First-principles data

yttrium niobate (YNbO4) (P2/c), at 2.5 GPa by CAM-B3LYP => calculated Eg 8.21 eV; vs experiment: YNbO4 (C2/c): optical gap 4.4 eV (at an unstated temperature, from Tauc plots of transmittance, on a single crystal)